When Ta2Zr3Al intermetallic (#155) (fixed Hf2Zr3Al cell) is calculated with PBEsol, the density of states within about 0.2 eV of the Fermi level is 1.195 states/eV per atom.
When lead mercury selenide (PbHgSe2) (#187) is calculated with rev-vdW-DF2 (remark: doubtful), the density of states within about 0.2 eV of the Fermi level is 0.176 states/eV per atom.
When HfTiCN (P4/mmm) is calculated with WC, the density of states within about 0.2 eV of the Fermi level is 0.279 states/eV per atom and the mean Fermi velocity is 6.965 10⁵ m/s.
We ran PBE on ordered W0.5Mo0.5Ge0.5Si1.5 (#8) (under biaxial strain of +2% in the (001) plane) and found that its density of states within about 0.2 eV of the Fermi level is 0.154 states/eV per atom, its energy relative to the unstrained cell is 15.69 meV/atom and its mean in-plane stress, positive in tension is 8.338 GPa.
When titanium tin tantalum sulfide (TiSnTaS6) (#156) (under biaxial strain of +1% in the (0001) plane) is calculated with PBE+D3(BJ), the density of states within about 0.2 eV of the Fermi level is 0.292 states/eV per atom, the energy relative to the unstrained cell is 1.882 meV/atom and the mean in-plane stress, positive in tension is 1.736 GPa.
When LuNi2B2C (#139) (under biaxial strain of +0.5% in the (110) plane) is calculated with PBE, the density of states within about 0.2 eV of the Fermi level is 0.500 states/eV per atom, the energy relative to the unstrained cell is 0.635 meV/atom and the mean in-plane stress, positive in tension is 1.952 GPa.
We ran PBEsol on CaCu5-type LaCo5 (P6/mmm) (remark: doubtful) and found that its density of states within about 0.2 eV of the Fermi level is 1.548 states/eV per atom.
We ran r²SCAN on RuTi2 intermetallic (#225) and found that its density of states within about 0.2 eV of the Fermi level is 1.363 states/eV per atom.
When hcp Co is calculated with LDA, the density of states within about 0.2 eV of the Fermi level is 1.039 states/eV per atom, the mean Fermi velocity is 3.177 10⁵ m/s, the spin polarisation near the Fermi level is -23.62 % and the largest spin moment on one atom is 1.443 μB. In experiments on it, the ordered moment is 1.71 μB (powder, for Co).
We ran PBE on MgSiSb2 (P4/mmm) and found that its density of states within about 0.2 eV of the Fermi level is 0.490 states/eV per atom.
When hafnium niobium nitride (HfNbN2) (#187) is calculated with rSCAN, the density of states within about 0.2 eV of the Fermi level is 0.331 states/eV per atom and the mean Fermi velocity is 4.689 10⁵ m/s.
We ran PBEsol on SrGa2In2 intermetallic (#44) and found that its density of states within about 0.2 eV of the Fermi level is 0.309 states/eV per atom.
We ran rSCAN on SnSi3CGe3 (#25) (under biaxial strain of -2.4% in the (001) plane) and found that its density of states within about 0.2 eV of the Fermi level is 0.108 states/eV per atom.
We ran LAK on ordered Zr0.5Ti0.5H (#47) (under biaxial strain of -2% in the (010) plane) and found that its density of states within about 0.2 eV of the Fermi level is 0.456 states/eV per atom and its mean Fermi velocity is 3.329 10⁵ m/s.
We ran PBE on MgVOs2C4 (P4mm) and found that its density of states within about 0.2 eV of the Fermi level is 0.342 states/eV per atom.
We ran PBE on antiperovskite Sc3AlC and found that its density of states within about 0.2 eV of the Fermi level is 0.197 states/eV per atom, its shear modulus (Hill average) is 84.77 GPa, its Young's modulus (Hill average) is 199.0 GPa, its elastic constant C11 is 223.6 GPa, its elastic constant C12 is 40.63 GPa and its elastic constant C44 is 80.57 GPa.